Computed values

Compound  Symmetry  System  Functional  Volume [Å³ per atom]  measured
Zn₄TeSSe₂  P222₁, no. 17  2 + 2 superlattice  HSE06  23.6  -
cubic perovskite AlYO₃  -  -  PBEsol  9.9  AlYO3 (P63/mmc): volume 12.34 Å³/atom (diffraction)
CuCNSe  P63mc  -  MACE-MPA-0 (machine-learned potential)  19.8  -
Au₂W₃Ta₃  R3̄, no. 148  2 + 2 superlattice  HISS  16.7  -
Mn₂V  I4/mmm, no. 139  -  PET-OMat-S (machine-learned potential)  11.6  -
Zn₃Ni  I4/mmm, no. 139  -  vdW-DF3-opt2  12.6  -
Ca2MgBeSb2H2  P3m1  1 + 1 superlattice  PET-MAD-S 1.6 (machine-learned potential)  19.8  -
Ni₄Fe  I4/m, no. 87  -  MEAM (force field)  11.2  -
WMoAs2Br2  P3m1  -  r2SCAN+D3(BJ)  20.4  -
BaSrCaSnO  Pmmm  1 + 1 superlattice  r²SCAN  27.7  -
Mn2FeIr2CoGa2  P-4m2  -  PET-OMat-S (machine-learned potential)  12.9  -
NbTaB₄  P6/mmm, no. 191  2 + 2 superlattice  r²SCAN  9.2  -